Simulation summary

the ZrHf2Sc2 (10-11) surface in #166 (8.2 Å thick film) was studied in HISS, where its workfunction equals 3.68 eV. ZrAl2PbO6 in #146 was studied in r2SCAN, where its lattice parameter along the a axis equals 5.271 angstrom and its c-axis lattice parameter equals 13.45 angstrom. Within r2SCAN, a neutral N vacancy (site 3 of 8) in In3GaN4 in Cm (32-atom cell, from the pure elements) is found to have a formation energy E_f of 2.01 eV. A (010)-oriented film of NiCdF4 (~10 Å thick ({110} of the parent tetragonal lattice), outermost F replaced by H) was studied in HSE06, where its magnetic moment per atom equals 0.33 μB per atom. Within HISS, Ca4PrB3O10 in Cm is found to have a calculated energy separation between the highest filled and lowest empty states of 6.182 eV and a largest single-site spin moment (m_max) of 1.889 Bohr magnetons. The Cu_i⁰ defect in AlBaGeF in #129 (supercell of 32 atoms) was studied in optB88-vdW (remark: doubtful), where its total spin moment per cell equals 0.006 Bohr magnetons and its largest single-site spin moment (m_max) equals 0.001 Bohr magnetons. Within LDA, NiCs2Cl5 in #107 is found to have an atomic volume of 28.8 Å3/atom. Within EAM (force field), NiCo2Al12 in #12 (remark: doubtful: it relaxed to a cell whose proportions differ from the given one's by over 8%) is found to have an atomic volume of 15.0 Å3/atom. SnAg2BeTe4 in #121 was studied in r2SCAN, where its heat of formation equals -0.21 eV/atom. Within HSE06, the (10-10) surface of Y3MnAl3Si2 in P-62m (17.7 Å film) (remark: not the ground state; doubtful: it includes the strain energy of another functional's geometry) is found to have a surface energy σ of 1.36 J m⁻². YLaNa2TeS3 in #6 was studied in r2SCAN, where its enthalpy of mixing ΔH_mix from the P2/m end members Na2LaYS4 and Na2LaYTe4 equals 42.20 meV per atom. Within HSE06+D3, Al2B4N5P in R3 is found to have a lattice parameter along the a axis of 4.868 angstrom, a c-axis lattice parameter of 19.64 angstrom, a mass per unit volume of 2.451 g/cc, an avg. NN distance rNN of 1.555 angstrom and an average spacing between adjacent layers of 6.545 angstrom. Within r²SCAN+D3(BJ), Sb2OS2 in P4/nmm is found to have a lattice parameter along the a axis of 3.830 angstrom, a c-axis lattice parameter of 13.40 angstrom, a mass per unit volume of 5.467 g/cc, an avg. NN distance rNN of 2.413 angstrom and a mean separation ⟨d⟩ between antimony and its 4 closest neighbors of 2.453 angstrom. Experiment gives Sb2OS2 (kermesite, P-1) a density of 4.6 g/cm³ (specific gravity of natural mineral). the GaRh6Sc5 (001) surface in #71 (6.7 Å thick film) was studied in r²SCAN+SOC (remark: doubtful: it includes the strain energy of another functional's geometry), where its surface energy σ equals 1.85 J m⁻². Al4NPAs2 in #121 was studied in PET-MAD-S 1.6 (machine-learned potential), where its Debye temperature from elastic wave velocities equals 506.2 K. Al2GaIn3N3AsP2 in #1 was studied in PET-OMat-S (machine-learned potential), where its heat of formation equals -0.17 eV/atom. Within r²SCAN+D3(BJ), Ga substituting for Zn in ZnC2O4 in P21/c (1 in 6) is found to have a total spin moment per cell of 1 Bohr magnetons and a largest single-site spin moment (m_max) of 0.069 Bohr magnetons. The Cl_Si defect in β-Mg2Si (on 1 of 16 sublattice sites) was studied in SCAN (remark: doubtful: it includes the strain energy of another functional's geometry), where its substitution energy E_sub equals 0.09 eV. A neutral Sr vacancy in SrNi2Si2 in I4/mmm (25-atom cell, from the pure elements) was studied in HSE06 (remark: doubtful: it includes the strain energy of another functional's geometry), where its formation energy E_f equals 3.54 eV. B1 HfN was studied in HSE06, where its atomic volume equals 11.5 Å3/atom. Experiment gives it a volume of 11.53 Å³/atom (diffraction). The Ni_Pd defect (9-fold site) in Ga6Pd4Ca in #187 (on 1 of 12 sublattice sites) was studied in PBEsol, where its substitution energy E_sub equals 0.33 eV. Within optPBE-vdW, the Cu4Ni4Pd (001) surface in #139 (5.3 Å thick film) is found to have a workfunction of 5.02 eV. The Fe_In defect (site 5 of 6) in In8P5As3 in #8 (on 1 of 16 sublattice sites) was studied in r2SCAN, where its total spin moment per cell equals 5 Bohr magnetons and its largest single-site spin moment (m_max) equals 3.601 Bohr magnetons. the RhLaBa2 (100) surface in #129 (8.2 Å thick film) was studied in vdW-DF-cx (remark: doubtful: it includes the strain energy of another functional's geometry), where its surface energy σ equals 0.91 J m⁻². Within PBEsol, P substituting for S in BaIn2S2Se2 in Cccm (1 in 8) is found to have a total spin moment per cell of 1 Bohr magnetons and a largest single-site spin moment (m_max) of 0.457 Bohr magnetons. Sc3Ca2Li3 in #38 was studied in LDA (remark: doubtful: it includes the strain energy of another functional's geometry), where its heat of formation equals 0.28 eV/atom. The (001) surface of Rh5NiIn6 in P2/m (13.7 Å film) was studied in r2SCAN (remark: doubtful: the k-mesh, or the interpolation on it, may be too coarse), where its workfunction equals 4.61 eV. Within HSE06, Mo substituting for Fe in Fe2B in I4/mcm (1 in 16) (remark: doubtful) is found to have a substitution energy E_sub of 0.48 eV. Within r²SCAN+D3(BJ)-ATM+SOC, the V_Pd⁰ defect in CuPt-type AgPd (supercell of 32 atoms) is found to have a density of states within about 0.4 eV of the Fermi energy of 0.442 states/eV per atom. CoCuCrS4 in P222 was studied in optPBE-vdW, where its density of states within about 0.4 eV of the Fermi energy equals 0.502 states/eV per atom, its spin polarization around the Fermi energy equals -57.51 %, its largest single-site spin moment (m_max) equals 1.491 Bohr magnetons and its enthalpy of mixing ΔH_mix from the P-42m end members Cu2CrS4 and Co2CrS4 equals 6.961 meV per atom. Within MS2, Ir2Sb2TeS in #4 (remark: doubtful: it includes the strain energy of another functional's geometry) is found to have a heat of formation of -0.41 eV/atom. Within r2SCAN, Ga substituting for Si in NaAlSi in P4/nmm (1 in 8) is found to have a lattice parameter along the a axis of 4.085 angstrom, a c-axis lattice parameter of 7.415 angstrom, an average distance from the impurity site to the 4 nearest atoms of 2.627 angstrom and a volume change per atom of 0.447 %.